DFT results

rVV10 predicts that monoclinic Br<sub>4</sub>VZn in C2/m, no. 12 (with the lattice vectors of VCdBr<sub>4</sub>) has a total magnetic moment per atom of 0.50 μ_B/atom.
r2SCAN+rVV10 predicts that Mn3Co4Si in I4/mmm has a total magnetic moment per atom of 1.62 μ_B/atom.
PBEsol+SOC gives MnCuPtAu in Pmmm a total magnetic moment per atom of 0.00 μ_B/atom.
PBEsol predicts that ScFeIn in I4mm has a total magnetic moment per atom of 0.36 μ_B/atom.
PBEsol gives tetragonal GeLaMn in P4/nmm, no. 129 a total magnetic moment per atom of 0.61 μ_B/atom.
r2SCAN gives CsCl-type cobalt monosilicide (+2.25% shear deformation between [001] and [110]) a total magnetic moment per atom of 0.47 μ_B/atom.
r2SCAN+rVV10 predicts that TiNbCo10 in C2/m (remark: doubtful) has a total magnetic moment per atom of 1.13 μ_B/atom.
PBEsol gives tetragonal Co<sub>2</sub>GdSi<sub>2</sub> in I4/mmm, no. 139 a total magnetic moment per atom of 0.00 μ_B/atom.
LDA gives rhombohedral Co<sub>4</sub>Ga<sub>3</sub>Mn in R-3m, no. 166 ((0001) in-plane biaxial strain of -2.4%) a total magnetic moment per atom of 0.55 μ_B/atom.
HSE06 gives tetragonal Cu<sub>4</sub>Ti<sub>3</sub> in I4/mmm, no. 139 a total magnetic moment per atom of 0.09 μ_B/atom.
In experiments on unstrained FeGe (cubic B20, P213), the saturation moment per atom is 0.5 μB. HSE06 gives hexagonal FeGe in P6/mmm (-1.2% uniaxial strain along [1-100]) a total magnetic moment per atom of 1.34 μ_B/atom.
PBEsol+U predicts that AgNi2AlO4 in I-42m (+2.4% biaxial strain in the (110) plane, other dimensions held) has a total magnetic moment per atom of 0.50 μ_B/atom.